Experiment gives MgZnO2 (alloy, P63mc) a band gap of 4.5 eV (film). At the HSE06@PBE level, a (11-20) slab of MgZnO$_2$ (space group P3m1) (6.6 Å film) shows a calculated bandgap energy of 3.92 eV.
At the DFT (LDA) level, the (100) surface of Zr4PtZn (space group C2/m) (5.4 Å film) shows an E$_{vac}$ − E$_F$ of 3.19 eV.
At the hybrid DFT (HSE06) level, antimony on the tungsten site (SbW) in 2H-WSe$_2$ (1 in 8) (remark: doubtful: the step to a band edge, which was taken from another method's bands, may not hold here) shows a calculated E$_{gap}$ (HOMO-LUMO) of 0.000 eV.
At the SevenNet-0+D3(BJ) (machine-learned potential) level, InGaSeTe (space group P3m1) shows a c$_{44}$ of 3.91 GPa and a Poisson's ratio ν$_H$ in the Hill approximation of 0.353.
At the DFT (LDA) level, copper on the cobalt site (CuCo) in marcasite-type CoTe$_2$ (1 in 8) shows an average DOS within approximately ±0.4 eV of the Fermi level of 0.699 states/eV per atom, a total spin magnetic moment of the cell of 0.000 Bohr magnetons and a maximum spin magnetic moment on a single atom of 0.000 Bohr magnetons.
At the SevenNet-l3i5 (machine-learned potential) level, AlIn$_3$O$_6$ (space group R3) shows a G$_H$ of 71.55 GPa, a Young's modulus (Voigt–Reuss–Hill average) of 187.4 GPa, a highest Γ-point phonon frequency of the simulation cell of 613.7 cm⁻¹, a ΔE$_{mix}$ vs. R-3c In$_2$O$_3$ and R-3c Al$_2$O$_3$ of 43.27 meV/atom, a Poisson's ratio ν$_H$ in the Hill approximation of 0.310 and a polycrystalline longitudinal elastic wave velocity v$_l$ of 6.323 km/s.
According to DFT-PBE, CuAu-ordered GaAlAs$_2$ has a calculated bandgap energy of 0.85 eV.
According to DFT-PBEsol, TaNbO5 (space group Pm) has a cell length a of 3.840 angstrom, a b lattice parameter of 3.856 angstrom and a unit cell dimension c of 6.774 angstrom.
According to hybrid DFT (HSE06), a neutral Ga vacancy (next to 1 As and 3 P) in Ga3Al2P4As (space group Imm2) (30-atom cell) has a calculated width of the largest electronic gap close to E$_F$ of 1.518 eV and a calculated E$_{gap}$ (HOMO-LUMO) of 0.000 eV.
At the DFT (LDA) level, a neutral zinc-on-cadmium antisite defect (ZnCd) in ZnCdC$_2$O$_6$ (space group R-3) (40-atom cell, from the pure elements) shows a ΔE$_f$ of -0.31 eV.
According to DFT-PBEsol, a neutral hydrogen interstitial (H$_{\mathrm{i}}$) in SiSn (space group Ama2) (48-atom cell, Sn-rich) has a ΔE$_f$ of 0.23 eV.
According to DFT-PBEsol, chlorine on the selenium site (ClSe) in a sheet of TaSe$_2$ (4.17% Cl) has an E$_{vac}$ − E$_F$ of 5.43 eV.
At the PBE+D3(BJ) level, a sheet of 3R-MoSSe (space group R3m) (3 layers) shows a calculated E$_g$^dir of 0.607 eV.
At the DFT-PBE level, CuZnO2 (space group P-4m2) shows a cell length a of 3.198 angstrom and a unit cell dimension c of 4.708 angstrom.
At the MACE-MPA-0 (machine-learned potential) level, AgCuAl$_3$ (space group P3m1) shows a bulk modulus K of 82 GPa.
At the rVV10 level, Mo$_2$S$_3$Se (space group Pm) shows an average volume per atom of 19.2 Å³/atom.
According to DFT-PBEsol, a neutral germanium vacancy defect (VGe) (site 1 of 2) in SnGe$_3$O$_8$ (space group Cmmm) (24-atom cell, from the pure elements) has a ΔE$_f$ of 11.61 eV.
According to PET-MAD-S 1.6+D3(BJ) (machine-learned potential), a two-dimensional (2D) nanosheet of SnSSe (space group P6$_3$mc) (2 layers) has a cleaving energy of 0.32 J/m2.
At the PET-OMat-S (machine-learned potential) level, Cd$_2$Zn$_6$SeS$_5$Te$_2$ (space group Cmm2) shows a formation energy from the elements of -0.64 eV/atom.
According to DFT (LDA), Li2FeNiO4 (space group I-4m2) (remark: doubtful) has an average DOS within approximately ±0.4 eV of the Fermi level of 0.540 states/eV per atom and a DOS spin polarization near E$_F$ of -40.09 %.
According to WC, a (10-10) film of KSnAs (about 7 Å thick, with Bi for the outermost As) (remark: doubtful) has an average DOS within approximately ±0.2 eV of the Fermi level of 0.512 states/eV per atom.
According to DFT-PBEsol, a (11-20) slab of InBNSb (space group P3m1) (7.2 Å film) has a valence band maximum below the vacuum level of 4.38 eV.
At the PW91 level, a neutral scandium vacancy defect (VSc) in Sc$_2$Ge$_2$Te$_5$ (space group P-3m1) (36-atom cell) (remark: doubtful: the moment doesn't fit the electron count, so bands are partly filled on this k-mesh) shows a total spin magnetic moment of the cell of 0.766 Bohr magnetons and a maximum spin magnetic moment on a single atom of 0.174 Bohr magnetons.
According to MACE-MPA-0 (machine-learned potential), a (010) slab of TiSiN$_2$O (space group Cc) (5.8 Å film) has a γ$_{surf}$ of 1.29 J/m2.
According to PBE+D3(BJ), a two-dimensional (2D) nanosheet of HfTaSe$_4$ (space group P2/m) (3 layers) has an average nearest-neighbor distance ⟨d$_{NN}$⟩ of 2.615 angstrom, a distance between the outermost atomic planes of 15.48 angstrom and an avg. interlayer spacing of 6.095 angstrom.
In experiments on Li3Sb (P63/mmc), the band gap is 1.0 eV (hexagonal, n-type photocathode). According to HSE06@PBE, Li$_3$Sb (space group P6$_3$/mmc) has a calculated bandgap energy of 0.85 eV.
At the DFT-PBE level, the (001) surface of V2B3 (space group Cmcm) (7.5 Å film) shows an average nearest-neighbor distance ⟨d$_{NN}$⟩ of 1.924 angstrom, a height difference between the highest and lowest nuclei in the film of 5.991 angstrom and a shortest nearest-neighbor distance of 1.699 angstrom.
According to PET-MAD-S 1.6+D3(BJ) (machine-learned potential), a (100) slab of InGaAlSb$_3$ (space group Imm2) (8.9 Å film) has a γ$_{surf}$ of 0.66 J/m2.
According to DFT (LDA), Si3GeO8 (space group Immm) has an average distance between Ge and its 6 nearest neighbours of 1.854 angstrom.
According to LAK, GeSiO4 (space group C2221) has a calculated bandgap energy of 5.08 eV.
At the DFT-PBEsol level, a neutral titanium vacancy defect (VTi) in tausonite (SrTiO$_3$) (35-atom cell) (remark: doubtful) shows a total spin magnetic moment of the cell of 3.998 Bohr magnetons.
According to GFN1-xTB (tight binding), InGa2Al3P6 (space group Cm) has an average volume per atom of 22.4 Å³/atom.